Q: What does GGA-PBE give for Y<sub>4</sub>AsO<sub>4</sub>Cl in P2/m (-0.5% uniaxial strain along [010])?
A: The m<sub>e</sub>* is 0.69 m0.

Task: estimate the rSCAN result for CsRbZrCl6 in F-43m (remark: doubtful).
Answer: m<sub>e</sub>* 2.08 m0

Q: What does GGA-PBEsol give for GeSi3O8 in C2 (-1% biaxial strain in the (001) plane)?
A: The m<sub>e</sub>* is 0.60 m0.

Task: estimate the GGA-PBEsol result for Pb<sub>3</sub>ZrTi<sub>2</sub>O<sub>9</sub> in Pmm2 (-1% biaxial strain in the (001) plane) (remark: doubtful).
Answer: m<sub>e</sub>* 1.09 m0

Task: estimate the r²SCAN result for ZrSiC2 in P3m1 (remark: doubtful).
Answer: m<sub>e</sub>* 0.65 m0

Task: estimate the r²SCAN result for MgGe3O7 in C2.
Answer: m<sub>e</sub>* 0.32 m0

Q: What does GGA-PBE give for GeSiN<sub>2</sub>O in Cm (-3% uniaxial strain along [010])?
A: The m<sub>e</sub>* is 0.44 m0.

Q: What does revPBE give for BaCaTi<sub>2</sub>O<sub>6</sub> in Cmcm?
A: The m<sub>e</sub>* is 0.61 m0.

Task: estimate the DFT-LDA result for Mg<sub>2</sub>Br<sub>3</sub>I in P-6m2.
Answer: m<sub>e</sub>* 0.26 m0

Task: estimate the vdW-DF-cx result for a freestanding sheet of SnCdTe<sub>2</sub>.
Answer: m<sub>e</sub>* 0.31 m0

Task: estimate the DFT-LDA result for GaBP<sub>2</sub> in P-6m2.
Answer: m<sub>e</sub>* 0.21 m0

Task: estimate the r²SCAN result for Cd4Se2STe in Pmm2 (+1.5% uniaxial strain along [100]).
Answer: m<sub>e</sub>* 0.10 m0

Q: What does GGA-PBE give for SrHfS<sub>3</sub> in P3m1?
A: The m<sub>e</sub>* is 0.90 m0.

Task: estimate the optB86b-vdW result for a freestanding sheet of Mo<sub>2</sub>SSe<sub>3</sub> (-0.8% biaxial strain in its plane).
Answer: m<sub>e</sub>* 0.56 m0

Task: estimate the r²SCAN result for CdZn3S4 in P3m1 (+2.4% uniaxial strain along [1-100]).
Answer: m<sub>e</sub>* 0.19 m0

Task: estimate the PBE+D3(BJ) result for W3MoS2Se6 in P3m1 (+0.8% biaxial strain in the (0001) plane).
Answer: m<sub>e</sub>* 0.73 m0

Q: What does GGA-PBE give for ScInN2 in P4/mmm?
A: The m<sub>e</sub>* is 0.09 m0.

Task: estimate the r²SCAN result for ScInAlN<sub>3</sub> in P3m1.
Answer: m<sub>e</sub>* 0.68 m0

Q: What does GFN1-xTB (tight binding) give for SnSi<sub>7</sub>C<sub>8</sub> in R3m?
A: The m<sub>e</sub>* is 0.50 m0.

Q: What does GGA-PBE give for 6H-SiC (-0.5% uniaxial strain along [11-20]) (remark: doubtful: the k-points may have missed a band edge, or a crossing of bands)?
A: The m<sub>e</sub>* is 0.50 m0.
In experiments on unstrained SiC (6H, P63mc), the electron mass is 0.69 m_e.

Task: estimate the r²SCAN+rVV10 result for GeSSe in P3m1.
Answer: m<sub>e</sub>* 0.31 m0

Q: What does GFN1-xTB (tight binding) give for GeSi6C7 in R3m?
A: The m<sub>e</sub>* is 0.52 m0.

Task: estimate the GGA-PBE result for LaLuAl<sub>2</sub>O<sub>6</sub> in Imm2 (-1.5% biaxial strain in the (100) plane, other dimensions held).
Answer: m<sub>e</sub>* 0.75 m0

Q: What does PW91 give for In<sub>3</sub>AlP<sub>2</sub>As<sub>2</sub> in Cm (-1% biaxial strain in the (001) plane)?
A: The m<sub>e</sub>* is 0.06 m0.

Task: estimate the GGA-PBEsol result for BaSrZr<sub>2</sub>O<sub>6</sub> in Pmm2 (+1.5% biaxial strain in the (001) plane).
Answer: m<sub>e</sub>* 0.51 m0

Task: estimate the r²SCAN+rVV10 result for HfZr<sub>3</sub>S<sub>8</sub> in P-4m2.
Answer: m<sub>e</sub>* 0.23 m0

Q: What does GLLB-SC give for O3-NaCoO<sub>2</sub> in R-3m?
A: The m<sub>e</sub>* is 1.42 m0.

Q: What does GGA-PBE give for InGaP2 in P3m1?
A: The m<sub>e</sub>* is 0.07 m0.
Experimentally, InGaP2 (alloy, F-43m) has an electron mass of 0.092 m_e (film, optically detected cyclotron resonance).

Task: estimate the GGA-PBEsol result for GaAl2As3 in Imm2 (+3% biaxial strain in the (001) plane, other dimensions held).
Answer: m<sub>e</sub>* 0.06 m0

Q: What does DFT-LDA give for defect chalcopyrite ZnGa2Se4 in I-4?
A: The m<sub>e</sub>* is 0.12 m0.

Q: What does GGA-PBEsol give for Hf3TiO8 in Amm2 (remark: doubtful)?
A: The m<sub>e</sub>* is 1.41 m0.

Task: estimate the RPBE result for berlinite AlPO<sub>4</sub> in P3<sub>2</sub>21.
Answer: m<sub>e</sub>* 0.52 m0